Computed values

We ran SOGGA11 on a neutral Fe vacancy in CoFePt₂ (I4/mmm) (32-atom cell) and found that its density of states within about 0.4 eV of the Fermi level is 1.045 states/eV per atom, its spin polarisation near the Fermi level is -43.69 %, its net spin moment of the cell is 41.21 μB and its largest spin moment on one atom is 3.010 μB.
We ran PBEsol on ordered Fe₂Co₃Al₀.₅Ga₀.₅ (C2/m) and found that its density of states within about 0.4 eV of the Fermi level is 0.686 states/eV per atom, its spin polarisation near the Fermi level is -39.94 %, its largest spin moment on one atom is 2.717 μB and its energy of mixing from Fe2Co3Al and Fe2Co3Ga in the Cmmm structure is -0.031 meV/atom.
We ran HSE06 on Bi substituting for Sn in YIn2SnSe4 (P2/m) (1 in 4) and found that its density of states within about 0.4 eV of the Fermi level is 0.183 states/eV per atom.
We ran vdW-DF3-opt1 on a (010) slab of La₂SiZn (P2₁/m) (4.1 Å film) and found that its work function is 2.7 eV.
When a (111) slab of cubic cesium hexabromohafnate (12.4 Å film) is calculated with HSE12s, the calculated smallest direct gap is 4.686 eV.
We ran HSE06 on a (100) slab of SnZr₂ (Pnma) (11.8 Å film) (remark: doubtful: it includes the strain energy of another functional's geometry) and found that its surface energy is 1.8 J/m².
When the (110) surface of Mn4Fe2PtNi3 (P4mm) (8.1 Å film) is calculated with PBEsol (remark: doubtful), the mean distance to the nearest neighbour is 2.382 Å, the distance between the film's outermost nuclei is 6.643 Å and the shortest distance between two atoms is 2.277 Å.
When a Si atom occupying a Nb lattice site in niobium diboride (P-3m1) (1 in 18) is calculated with PBEsol, the density of states within about 0.4 eV of the Fermi level is 0.329 states/eV per atom.
We ran PBEsol+DMFT on a neutral Pd vacancy (site 4 of 4) in Ca₂MnPd₉ (P4/mmm) (24-atom cell) and found that its largest lasting moment of a d shell in the paramagnet is 4.082 μB and its largest instantaneous moment of a d shell is 4.152 μB.
We ran HSE06 on ordered SrMg₀.₅Zn₀.₅ (Fm-3m) and found that its density of states within about 0.2 eV of the Fermi level is 0.681 states/eV per atom and its mean Fermi velocity is 5.753 10⁵ m/s.
We ran HSE12s on a neutral Ca vacancy in CaCu₂In (Pmma) (32-atom cell) and found that its density of states within about 0.4 eV of the Fermi level is 0.324 states/eV per atom.
When Cu₄NiPdZn₆ (I4/mmm) is calculated with revTPSS (remark: doubtful: it includes the strain energy of another functional's geometry), the formation energy is -0.2 eV per atom.
When a neutral Si antisite on the Ge site in GeSi₃TaW (P4mm) (24-atom cell) is calculated with r2SCAN, the density of states within about 0.4 eV of the Fermi level is 0.219 states/eV per atom.
We ran HSE06 on a Cr atom occupying a Mg lattice site (site 1 of 2) in β-magnesium molybdate (1 in 4) (remark: doubtful) and found that its calculated widest gap near the Fermi level is 1.956 eV. Experimentally, undoped MgMoO4 (C2/m) has a band gap of 4.97 eV (single crystal, optical absorption edge).
When a Ni atom occupying a Co lattice site (next to 2 Ge and 2 P) in Ca₂Co₄Ge₃P (P4mm) (12.5% Ni) is calculated with PBEsol, the density of states within about 0.4 eV of the Fermi level is 0.599 states/eV per atom, the spin polarisation near the Fermi level is 3.76 %, the net spin moment of the cell is 1.498 μB and the largest spin moment on one atom is 0.453 μB.
When a (10-10) slab of lead(II) selenide (P6₃/mmc) (7.3 Å film) is calculated with PBEsol, the electron affinity is 4.3 eV. In the lab, PbSe (Fm-3m) shows an electron affinity of 4.2 eV.
When NaS₂Tb (R-3m) is calculated with PBEsol, the lattice constant a is 3.953 Å and the lattice constant c is 19.71 Å. Experiment gives it a = 3.989, c = 19.87 Å (α-NaFeO2 type, X-ray diffraction).
When Ir substituting for Ru in RuTlF6 (R-3) (1 in 4) is calculated with HSE06, the calculated gap between filled and empty levels is 1.792 eV, the net spin moment of the cell is 11 μB and the largest spin moment on one atom is 1.903 μB.
We ran HSE06 on a (010) slab of Al₂As₅B₂In (Cm) (5.6 Å film) and found that its surface energy is 0.7 J/m².
We ran rev-vdW-DF2 on Ba2AgIn2 (C2/m) and found that its density of states within about 0.4 eV of the Fermi level is 0.584 states/eV per atom.
When the (10-10) surface of Ca3CuIn3Si2 (P-62m) (12.5 Å film) is calculated with HSE03, the work function is 3.1 eV.
We ran PBEsol+D3 on a (010) slab of ordered HgSe₀.₂Te₀.₈ (Cm) (4.6 Å film) and found that its ionization potential is 5.2 eV.
We ran PBEsol on neutral H in an interstitial position in C₅Ta₂WZr₂ (C2/m) (30-atom cell, from the pure elements) and found that its formation energy is 1.6 eV.
When Hf₃Ni₂Ta (Fmm2) is calculated with PBEsol, the elastic Debye temperature is 222.4 K.
We ran PBEsol on Al₅CuY₃ (P-62m) and found that its elastic constant C33 is 134.5 GPa, its elastic constant C44 is 86.24 GPa, its Poisson's ratio (Hill average) is 0.222, its longitudinal speed of sound in a polycrystal is 6.074 km/s, its transverse speed of sound in a polycrystal is 3.631 km/s and its elastic Debye temperature is 442.1 K.
When the (11-20) surface of InGaPSb (P3m1) (8.4 Å film) is calculated with r2SCAN, the electron affinity is 3.9 eV.
When a (100) slab of LaNNiSi (P4/nmm) (5.7 Å film) is calculated with BEEF-vdW (remark: doubtful: it includes the strain energy of another functional's geometry), the surface energy is 1.6 J/m².
We ran r2SCAN on a neutral As self-interstitial in ordered Ga₀.₅Al₀.₅As (Pm) (48-atom cell, from the pure elements) and found that its formation energy is 3.7 eV.
When a (100) slab of AgSSb (Pnma) (6.2 Å film) is calculated with HSE06, the surface energy is 0.2 J/m².
When a neutral O vacancy (site 2 of 3) in monoclinic cobalt metagermanate (40-atom cell) is calculated with r²SCAN+rVV10, the net spin moment of the cell is 24 μB and the largest spin moment on one atom is 2.653 μB.
We ran HSE06+D3(BJ) on a Br atom occupying a S lattice site (site 5 of 8) in Nb₂S₈TaW (R3m) (1 in 24) and found that its substitution energy is -0.1 eV.
When a (010) slab of AlCu (P2₁/m) (8.0 Å film) is calculated with HSE12, the work function is 4.6 eV.